First-principles data

Task: estimate the PBEsol result for trigonal BeZn2Se2Te (11-20) (P3m1) (4.0 Å film).
Answer: electron affinity 3.1 eV

Task: estimate the HSE06 result for trigonal Pb2SnS2Se (10-10) (P-3m1) (10.9 Å film).
Answer: ionization energy 5.0 eV

Task: estimate the HSE06+D3(BJ) result for the V_Hf⁰ defect (site 3 of 4) in trigonal ordered Hf0.8Ti0.2S0.8Se1.2 (P3m1) (45-atom cell, from the pure elements) (remark: doubtful: it includes the strain energy of another functional's geometry).
Answer: defect formation energy 7.8 eV

Task: estimate the r²SCAN result for Co2FeAl (Fm-3m).
Answer: lattice constant a 5.659 Å
As measured, Co2FeAl (Fm-3m) has a = 5.73 Å (Heusler).

Task: estimate the HSE06 result for the As_P defect in hexagonal Zr5Sn3P (P6_3/mcm) (1 in 4).
Answer: density of states within about 0.4 eV of the Fermi level 0.397 states/eV per atom

Q: What does r²SCAN give for the P_N defect (next to 2 Hf, 3 Sc and 1 Zr) in rhombohedral ordered ScHf0.75Zr0.25N2 (R-3m) (1 in 16) (remark: doubtful)?
A: The substitution energy is 3.5 eV.

Q: What does r²SCAN give for rhombohedral Rh4Co (11-20) (R-3m) (5.3 Å film)?
A: The work function is 4.5 eV.

Q: What does vdW-DF3-opt2 give for the Au_Ag defect in monoclinic SrAgZn2In (C2) (1 in 5)?
A: The density of states within about 0.4 eV of the Fermi level is 0.500 states/eV per atom.

Q: What does r²SCAN+D3(BJ) give for monoclinic As3S2 (C2/m) (remark: doubtful: the cells may differ in a second way, such as a distortion that only some of them made, so their differences needn't come from the stated change)?
A: The density of states within about 0.4 eV of the Fermi level is 0.444 states/eV per atom.

Task: estimate the r²SCAN result for HfW2TiO8 (Cmm2).
Answer: lattice constant a 6.822 Å, lattice constant b 6.852 Å and lattice constant c 5.860 Å

Q: What does r²SCAN give for tetragonal Sc2Cu2In (100) (P4/mbm) (3.6 Å film)?
A: The mean distance to the nearest neighbour is 2.639 Å, the distance between the film's outermost nuclei is 1.971 Å and the shortest distance between two atoms is 2.601 Å.

Q: What does r²SCAN+rVV10 give for the Al_Ni defect in hexagonal HfNiP (P-6m2) (1 in 12)?
A: The substitution energy is 2.1 eV.

Task: estimate the HSE12+SOC result for the (110) surface of Au3Cu2Ge (P4/mmm) (6.6 Å film) (remark: doubtful).
Answer: work function 5.0 eV

Task: estimate the r²SCAN result for an isolated sheet of rhombohedral Sn2HfSiO6 (R3) (4 layers) (remark: doubtful).
Answer: ionization energy 4.6 eV

Task: estimate the AM05 result for a neutral Ti-on-Ga antisite (site 3 of 4) in Sc2TiGa9 (P4/mmm) (24-atom cell).
Answer: density of states within about 0.4 eV of the Fermi level 0.513 states/eV per atom

Task: estimate the HSE06 result for orthorhombic Ba3VO6 (Cmc2_1) (remark: doubtful: a hybrid seldom loses a moment, so this one has probably kept a false state from its start).
Answer: computed widest gap near the Fermi level 3.623 eV, computed gap between filled and empty levels 0.000 eV and largest spin moment on one atom 0.000 μB

Q: What does PBEsol give for a neutral Al interstitial in Mg14CuAl (P-6m2) (48-atom cell, from the pure elements) (remark: doubtful: a reported test of magnetic order or of stability may not show what is said of it)?
A: The defect formation energy is 0.3 eV.

Task: estimate the HSE06+D3 result for BiTe2Cl4 (P-1).
Answer: computed band gap 1.8 eV

Task: estimate the r²SCAN+rVV10 result for Mg3Ni4P4 (C2/m).
Answer: density of states within about 0.4 eV of the Fermi level 0.398 states/eV per atom

Q: What does TM give for the Br_B defect (6-fold site) in hexagonal Ru2B3 (P6_3/mmc) (1 in 24) (remark: doubtful: it includes the strain energy of another functional's geometry)?
A: The substitution energy is 7.2 eV.

Q: What does optPBE-vdW give for orthorhombic Ti5Ir6Zn (Immm)?
A: The density of states within about 0.4 eV of the Fermi level is 0.718 states/eV per atom.

Task: estimate the r²SCAN result for Sr4AlGa5 (Amm2).
Answer: computed band gap 0.0 eV

Q: What does PBEsol give for AgAu3Hg4Se2S2 (P1)?
A: The volume is 25 Å³/atom.

Task: estimate the r²SCAN result for the La_U defect in orthorhombic UNi2Al3 (Cmmm) (1 in 6).
Answer: density of states within about 0.4 eV of the Fermi level 0.609 states/eV per atom, spin polarisation near the Fermi level 6.57 %, net spin moment of the cell 2.31 μB and largest spin moment on one atom 2.288 μB

Task: estimate the HISS result for cubic MgFeRhPt (110) (F-43m) (6.4 Å film) (remark: doubtful: it includes the strain energy of another functional's geometry).
Answer: surface energy 1.7 J/m2

Q: What does HSE06 give for the Zn_In defect (site 2 of 6) in rhombohedral ordered In0.75Ga0.25P (R3m) (1 in 18)?
A: The computed widest gap near the Fermi level is 1.190 eV and the computed gap between filled and empty levels is 0.000 eV.
As measured, In0.75Ga0.25P (P63mc) has a band gap of 1.6 eV (nanostructure, 10 K, photoluminescence assigned to band-to-band emission).

Task: estimate the r²SCAN result for rhombohedral ordered Sn0.5Ge0.5Se0.5Te0.5 (R3m) (remark: doubtful: it includes the strain energy of another functional's geometry).
Answer: energy of formation -0.2 eV/atom

Task: estimate the HSE06 result for the S_i⁰ defect in orthorhombic In2STe2 (Fdd2) (30-atom cell, from the pure elements) (remark: doubtful: it includes the strain energy of another functional's geometry).
Answer: defect formation energy 0.3 eV

Q: What does HSE06 give for monoclinic ordered Mg0.5Zn0.5SiO3 (001) (C2/c) (7.4 Å film)?
A: The computed band gap is 4.3 eV.

Task: estimate the HSE06 result for orthorhombic NbPd2 (Immm).
Answer: density of states within about 0.2 eV of the Fermi level 0.481 states/eV per atom and mean Fermi velocity 6.862 10⁵ m/s

Task: estimate the HISS result for elpasolite K2NaCrF6 (110) (8.8 Å film).
Answer: computed band gap 6.4 eV

Q: What does r²SCAN give for the Be_In defect in InGaO3 II (1 in 6)?
A: The net spin moment of the cell is 1 μB and the largest spin moment on one atom is 0.265 μB.